## ZrSn4Se10 (P-3m1)
PBE+D3(BJ) results
volume: 25.3 Å³ per atom

## ZrTi2CN2 (P3m1), -1% uniaxial strain along [1-100]
r2SCAN results
volume: 10.6 Å³ per atom

## CaNi2Ge2 (I4/mmm)
PBE results
volume: 16.8 Å³ per atom

## ordered Cd0.25Zn0.75S0.5Te0.5 (Amm2), Ima2 order
PBEsol results
volume: 24.7 Å³ per atom

## Cu2FCl (P4/mmm), at 4 GPa
r2SCAN results
volume: 13.2 Å³ per atom

## LaPt2GeSn (Pmm2), -3% uniaxial strain along [001]
PBEsol results
volume: 20.6 Å³ per atom

## TaNbO5 (Pm), -1% uniaxial strain along [001]
PET-OMat-S (machine-learned potential) results
volume: 14.2 Å³ per atom

## Mg7ZnSe8 (Cmmm)
r2SCAN results
volume: 20.3 Å³ per atom

## PrB6 (Pm-3m)
r2SCAN results
remark: not the ground state
volume: 10.1 Å³ per atom
experimental value: volume 10.00 Å³/atom (diffraction)

## TiSiO4 (P-3m1)
PBE results
volume: 20.6 Å³ per atom

## ordered W0.5Mo0.5Se2 (P-6m2), +3% biaxial strain in the (0001) plane
PET-OMat-S+D3(BJ) (machine-learned potential) results
volume: 20.8 Å³ per atom

## SnHgAu2 (P-6m2), at 0.5 GPa
LDA results
volume: 21.6 Å³ per atom

## Hg2Ca3 (P4/mbm), +1.5% biaxial strain in the (110) plane
PBE results
volume: 31.4 Å³ per atom

## SnCo2Ag (Pmm2)
MACE-MPA-0 (machine-learned potential) results
volume: 15.1 Å³ per atom

## spinel Sn3N4 (Fd-3m), at 6 GPa
PET-MAD-S 1.6+D3(BJ) (machine-learned potential) results
volume: 12.7 Å³ per atom

## TaSiC2 (Pm)
MACE-MPA-0 (machine-learned potential) results
volume: 12.3 Å³ per atom